Mn2Au5 [C2/m], ferromagnetic by SCAN+rVV10 -> average volume per atom 16.2 Å^3/atom [observed: Mn2Au5 (C2/m): volume = 16.67 Å³/atom (diffraction)]
MgPb3SnS5 [R3m] by N12 -> calculated min. direct gap 0.524 eV
Al3B3N3SbP2 [P31m], +0.75% isotropic strain within the (0001) plane by r2SCAN -> calculated min. direct gap 0.844 eV
Bi2Te3O10 [C2/c], -0.75% isotropic strain within the (001) plane by PBEsol -> electron effective mass 2.72 m_e